Computed values

Experiment gives S (Fddd) a volume of 25.78 Å³/atom (diffraction). When S (P3121) is calculated with SevenNet-l3i5 (machine-learned potential), the volume per atom is 32 Å^3/atom.
We ran DFT (PBE) on GaVC2 (P63mc) and found that its volume per atom is 13 Å^3/atom.
We ran PET-OMat-S (machine-learned potential) on In3GaSb4 (P-43m) and found that its volume per atom is 35 Å^3/atom.
When unstrained SiO2 (P63/mmc) is measured, the volume is 15.23 Å³/atom (diffraction). We ran non-SCC DFTB (tight binding) on β-tridymite SiO2 (P63/mmc) (+1.2% biaxial strain in the (0001) plane) and found that its volume per atom is 16 Å^3/atom.
In the lab, unstrained NaScO2 (R-3m) shows a volume of 11.77 Å³/atom (diffraction). We ran PET-OMat-S (machine-learned potential) on O3-NaScO2 (+4.5% biaxial strain in the (0001) plane) and found that its volume per atom is 13 Å^3/atom.
We ran PET-MAD-S 1.6 (machine-learned potential) on C1 Mo2 N2 Nb1 (Pm) and found that its volume per atom is 11 Å^3/atom.
When CoTiVO4 (Imma) is calculated with PBE+U, the volume per atom is 11 Å^3/atom.
We ran GFN1-xTB (tight binding) on Bi4 Ge1 Te7 (P-3m1) (at 4 GPa) and found that its volume per atom is 28 Å^3/atom.
We ran PET-MAD-S 1.6 (machine-learned potential) on Ge1 Sb4 Sn1 Te8 (Cm) (+2% uniaxial strain along [001]) and found that its volume per atom is 35 Å^3/atom.
When Al2 Ni1 Rh1 (P4/mmm) (at 4.5 GPa) is calculated with DFT (PBE), the volume per atom is 13 Å^3/atom.
We ran GFN1-xTB (tight binding) on W4S7Se (Pm) (-0.8% biaxial strain in the (001) plane) and found that its volume per atom is 17 Å^3/atom.
We ran GFN1-xTB (tight binding) on Ga3AlO6 (Cm) (at 2.5 GPa) and found that its volume per atom is 11 Å^3/atom.
When H1 Li1 Nb2 O6 (R3) (at 3 GPa) is calculated with DFT (PBEsol), the volume per atom is 9 Å^3/atom.
We ran GFN1-xTB (tight binding) on Ga2 In1 N3 (P3m1) (+2% biaxial strain in the (0001) plane) and found that its volume per atom is 15 Å^3/atom.
When Al1 Mo1 Pt2 (Pmm2) is calculated with DFT (r2SCAN), the volume per atom is 15 Å^3/atom.
When C5 Nb2 Si3 (R3m) (-2% uniaxial strain along [0001]) is calculated with PET-OMAD-S (machine-learned potential), the volume per atom is 12 Å^3/atom.
When Ba4SrZr5O15 (Cmmm) is calculated with r²SCAN+rVV10, the volume per atom is 15 Å^3/atom.
When Ga2SeS (R3m) (at 1.5 GPa) is calculated with PBE+D3(BJ), the volume per atom is 22 Å^3/atom.
We ran PET-MAD-S 1.6 (machine-learned potential) on CuPt-ordered InP0.5As0.5 (at 1 GPa) and found that its volume per atom is 27 Å^3/atom.
Experimentally, AgCrS2 (R3m) has a volume of 18.11 Å³/atom (diffraction). When AgCrS2 (R3m) is calculated with PW91, the volume per atom is 19 Å^3/atom.
In experiments on MnNi (P4/mmm), the volume is 11.89 Å³/atom (diffraction). We ran MEAM (force field) on L10 MnNi (P4/mmm) and found that its volume per atom is 12 Å^3/atom.
We ran PET-OMat-S (machine-learned potential) on ordered Sn0.2Si0.8 (R-3m) (-1.2% biaxial strain in the (10-10) plane) and found that its volume per atom is 23 Å^3/atom.
We ran PET-OMat-S (machine-learned potential) on Li3 Mn1 (P4/mmm) and found that its volume per atom is 17 Å^3/atom.
Experimentally, O3 Si1 Zn1 (C2/c) has a volume of 11.05 Å³/atom (diffraction). We ran MACE-MPA-0 (machine-learned potential) on O3 Si1 Zn1 (R32) and found that its volume per atom is 9 Å^3/atom.
In the lab, unstrained Mg2Cu (Fddd) shows a volume of 18.22 Å³/atom (diffraction). When Mg2Cu (P6222) (-1% uniaxial strain along [1-100]) is calculated with DFT (r2SCAN), the volume per atom is 18 Å^3/atom.
When Al1 Ga2 N3 (P-3m1) is calculated with DFT (PBE), the volume per atom is 9 Å^3/atom.
We ran EAM (force field) on Al1 Co8 Ta2 Ti1 (P3m1) and found that its volume per atom is 13 Å^3/atom.
When Ge1 O8 Si2 Sn1 (P-1) is calculated with DFT (r2SCAN), the volume per atom is 9 Å^3/atom.
We ran PET-OMat-S (machine-learned potential) on CrWN2 (P-6m2) and found that its volume per atom is 10 Å^3/atom.
We ran DFT (r2SCAN) on As1 B4 P2 Sb1 (Cm) and found that its volume per atom is 14 Å^3/atom.
When ordered CuSe0.5Te0.5 (P-6m2) (-1.6% uniaxial strain along [0001]) is calculated with DFT (PBE), the volume per atom is 19 Å^3/atom.
We ran DFT (PBEsol) on NdGa3 (Pm-3m) (-0.8% biaxial strain in the (001) plane) and found that its volume per atom is 19 Å^3/atom.